DFT results

Task: estimate the DFT-r2SCAN result for alpha-aluminum oxyhydroxide.
Answer: compression modulus 155 GPa
As measured, it has a bulk modulus of 145.3 GPa (ultrasonics by Haussühl).